Simulation summary

[DFT (r2SCAN)] orthorhombic Ti₄GeN₂ (#63), interstitial C (Cᵢ): binding energy of one added C atom = -1.83 eV, volume that one added C atom takes up = 6.9 Å³, change of the cell's net moment with one C atom added = 0.00 μB
[DFT (r2SCAN)] Ga2AlN3 (Imm2): volume = 11 Å³/atom
[DFT (r2SCAN)] orthorhombic ZnBaOS (#63): volume = 20 Å³/atom; vs measured: volume 19.47 Å³/atom (240 K, diffraction)
[DFT (r2SCAN)] orthorhombic Fe₂SiO₄ (#62): density = 4.46 g/cm³, cohesive energy = 5.63 eV/atom; vs measured: density 4.35 g/cm³ (fayalite, 293 K)